Task: estimate the DFT (PBEsol) result for the Sc-Hf-Ir-Ag compound ScHfIrAg in F-43m, cubic (lattice fixed to that of ScHfIrRh).
Answer: mean density of states in a window of roughly ±0.2 eV centred on EF 0.719 states/eV per atom, Fermi-surface average of vF 4.136 10⁵ m/s, direction-averaged ωp 4.693 eV and product of resistivity and electron mean free path, averaged over directions 10.08 10⁻¹⁶ Ω m²

Task: estimate the rVV10 result for SnTe in Pnma (at 1 GPa).
Answer: volume per atom 33 Å3/atom
In experiments on SnTe (Fm-3m) at ambient pressure, the volume is 31.45 Å³/atom (diffraction).

Task: estimate the OFR2 result for the Nb-W-Rh-Al compound NbWRhAl in P4mm, tetragonal.
Answer: ΔEf -0.3 eV per atom

Task: estimate the PET-OMat-S (machine-learned potential) result for chalcopyrite CuAlTe2 (-0.8% (001) biaxial strain).
Answer: minimum optical phonon frequency ω_min at the Γ point (imaginary modes negative) 48.11 cm-1

Q: What does r2SCAN meta-GGA give for Mg2 O4 Si1 in I-42d, tetragonal (P = 3 GPa)?
A: The relative change in volume ΔV/V0 is -3.987 %.

Q: What does AFQMC give for Ba2SeS in P4/mmm?
A: The E_coh per atom is 4.750 eV per atom.

Task: estimate the HSE06 hybrid DFT result for cubic Sr2Si (+1.6% (001) biaxial strain).
Answer: calculated bandgap 0.8 eV

Task: estimate the DFT (PBEsol) result for NbFePt2 in P4/mmm (on the lattice of NbZnPt2).
Answer: mean density of states in a window of roughly ±0.2 eV centred on EF 0.832 states/eV per atom, Fermi-surface average of vF 2.141 10⁵ m/s, spin polarisation near the Fermi level -66.09 % and highest spin magnetic moment among all atomic sites 1.776 Bohr magnetons

Q: What does DFT (PBEsol) give for the Ni-Cu-Zn-Al compound NiCuZnAl in P4mm, tetragonal?
A: The mean density of states in a window of roughly ±0.2 eV centred on EF is 0.339 states/eV per atom, the Fermi-surface average of vF is 8.081 10⁵ m/s, the G_VRH is 53.55 GPa, the E_Hill is 143.7 GPa, the second-order elastic constant C11 is 175.5 GPa and the second-order elastic constant C12 is 143.3 GPa.

Task: estimate the r2SCAN+D3(BJ) result for Ca2 Cl1 H3 in P-3m1, trigonal.
Answer: calculated bandgap 2.0 eV

Q: What does MACE-MPA-0+D3(BJ) (machine-learned potential) give for In1 Sb1 Se3 in Cmc2_1, orthorhombic (ε_[100] = +1.5%, uniaxial)?
A: The volume per atom is 26 Å3/atom.

Q: What does SevenNet-0 (machine-learned potential) give for PdCuNiSn2 in P3m1?
A: The second-order elastic constant C44 is 4.75 GPa, the polycrystalline Poisson's ratio ν (Hill average) is 0.467, the speed of sound (longitudinal, polycrystalline) is 3.748 km/s, the vt (polycrystal) is 0.931 km/s and the θD from the mean sound velocity is 121.3 K.

Q: What does DFT (PBEsol) give for NaSc2BiO6 (sodium scandium bismuth oxide) in R3, rhombohedral?
A: The bulk elastic modulus is 121 GPa.

Q: What does DFT-LDA give for Cs2AgCl (cesium silver chloride) in Cmcm, orthorhombic?
A: The G_VRH is 7.37 GPa, the E_Hill is 19.03 GPa, the polycrystalline Poisson's ratio ν (Hill average) is 0.292, the speed of sound (longitudinal, polycrystalline) is 2.378 km/s, the vt (polycrystal) is 1.290 km/s and the θD from the mean sound velocity is 127.0 K.

Q: What does DFT-LDA give for LiO (lithium oxide) in P4_2/mnm, tetragonal (P = 6 GPa)?
A: The volume per atom is 8 Å3/atom.
Experiment gives LiO (P63/mmc) at ambient pressure a volume of 8.37 Å³/atom (diffraction).

Task: estimate the PET-MAD-S 1.6 (machine-learned potential) result for La3CuAl3Ge2 (lanthanum copper aluminum germanide) in P-62m, hexagonal (remark: without LO-TO splitting).
Answer: highest Γ-point phonon frequency 260 cm-1